Crystal, Symmetry, Case, Functional, Remark, Highest optical phonon frequency at Γ [cm-1], experimental value
Ge₁₅C, #38, -, SevenNet-0 (machine-learned potential), without LO-TO splitting, 521, -
CdHgSeTe, P3m1, -1% uniaxial strain along [0001], PBE+D3(BJ), without LO-TO splitting, 174, -
K₂P₄S₇, #15, -, PET-OMAD-S (machine-learned potential), without LO-TO splitting, 504, -
SnSiO4, Cmmm, "+1% uniaxial strain along [001], other dimensions held", PBE, without LO-TO splitting, 791, -
α-Ti, -, +1.5% uniaxial deformation along [0001], LDA, without LO-TO splitting, 198, -
Mg₂ScNbO₆, #123, -, MACE-MPA-0 (machine-learned potential), without LO-TO splitting, 796, -
Hg4SSeTe2, P-42m, -, PBEsol, without LO-TO splitting, 225, -
rutile GeO₂, #136, under 6 GPa pressure, TPSS, without LO-TO splitting, 854, "GeO2 (rutile-type, P42/mnm) at ambient pressure: highest zone-centre phonon = 873 cm⁻¹ (300 K, micro-Raman spectroscopy)"
ZrSi₃C₂Ge₂, #156, -, MACE-MPA-0 (machine-learned potential), without LO-TO splitting, 777, -
Mg2CdZnO4, P4/mmm, -1.5% biaxial strain in the (001) plane, PBEsol, without LO-TO splitting, 587, -
TaNbAs₂, #44, +1% biaxial (001) strain at constant perpendicular cell length, r2SCAN, without LO-TO splitting, 257, -
Ba₂AsNbO₆, #123, -, MACE-MPA-0 (machine-learned potential), without LO-TO splitting, 608, -
In3P2Sb, I-4m2, -, TPSS, without LO-TO splitting, 292, "In3P2Sb (alloy, F-43m): highest zone-centre phonon = 295 cm⁻¹ (film, room-temperature Raman scattering)"
ZrNbN₂, #187, +1.5% uniaxial deformation along [11-20], PET-OMat-S (machine-learned potential), without LO-TO splitting, 629, -
Sb₂Ga₂N₃As, #8, -, PET-OMAD-S (machine-learned potential), without LO-TO splitting, 727, -
SrNi₅, #191, -, PET-OMat-S (machine-learned potential), without LO-TO splitting, 277, -
Zn₂SSe, #156, -, PET-OMAD-S (machine-learned potential), without LO-TO splitting, 300, -
ThGeS, #139, -, r2SCAN, without LO-TO splitting, 260, -
Ga₃PAs₂, #8, +1% uniaxial deformation along [010], MACE-MPA-0 (machine-learned potential), without LO-TO splitting, 331, -
Bi2Sb2P3Cl3, Cm, -, PET-OMAD-S (machine-learned potential), without LO-TO splitting, 427, -
WMoSe₄, -, sheet, PBE+U, without LO-TO splitting, 331, -
Ga₂AlAs₃, #44, -1.6% (001) biaxial strain, CHGNet 0.3.0 (machine-learned potential), without LO-TO splitting, 203, -
PbSnS₂, #166, -, r2SCAN, without LO-TO splitting, 229, -
Mo₃Ti₄N₇, #12, -, PET-OMAD-S (machine-learned potential), without LO-TO splitting, 637, -